First-principles data

When open-framework Si (Si24) ([010]–[001] shear strain: +3.38%) is calculated with TASK, the computed minimum direct band gap is 1.007 eV. Experiment gives unstrained Si (Cmcm) a smallest direct gap of 1.51 eV (single crystal, optical absorption).
When TaMo5 (P2/m) (-2% uniaxial strain along [100]) is calculated with CHGNet 0.3.0 (machine-learned potential) (remark: without LO-TO splitting), the highest phonon wavenumber at q = 0 (without LO–TO splitting) is 148 cm⁻¹.
We ran PET-OMAD-S (machine-learned potential) on CaCu2In (P4/mmm) (remark: without LO-TO splitting) and found that its highest phonon wavenumber at q = 0 (without LO–TO splitting) is 228 cm⁻¹.
When AlTe (No. 225) is calculated with GGA-PBEsol, the density of states within about 0.4 eV of the Fermi energy is 0.382 states/eV per atom.
We ran r²SCAN on ordered In$_{0.8}$Al$_{0.2}$As$_{0.6}$Sb$_{0.4}$ (No. 44) and found that its lowest optical-branch frequency at the BZ center (negative for an imaginary mode) is 36.21 cm⁻¹.
When Sc$_{4}$Sb$_{2}$AsTe (No. 65) (using the Sc$_{4}$Bi$_{2}$AsTe cell parameters) is calculated with PET-OMat-S (machine-learned potential) (remark: without LO-TO splitting), the highest phonon wavenumber at q = 0 (without LO–TO splitting) is 230 cm⁻¹.
We ran MACE-MPA-0 (machine-learned potential) on ordered Mo$_{0.5}$W$_{0.5}$O$_{3}$ (No. 85) and found that its frequency of the highest optical mode at Γ in the computed cell is 987.3 cm⁻¹.
We ran r²SCAN on Cd$_{2}$HgS$_{2}$Te (No. 44) (remark: doubtful) and found that its harmonic mean of the directional hole effective masses is 0.175 mₑ.